DFT results

1. C13H11NO5 (P-1): r2SCAN+rVV10 volume per atom 9.4 Å³ per atom
2. tetragonal perovskite KMnF3 (I4/mcm, tetragonal): r2SCAN+U volume per atom 14.6 Å³ per atom [measured: KMnF3 (Pm-3m): volume = 14.70 Å³/atom (298 K, diffraction)]
3. tetragonal K3NpO2F5 (I4_1/a, tetragonal): r2SCAN+U volume per atom 16.9 Å³ per atom [measured: volume = 17.12 Å³/atom (diffraction)]
4. monoclinic C4H14Br4N2Pd (P2_1/c, monoclinic): r2SCAN+rVV10 volume per atom 11.2 Å³ per atom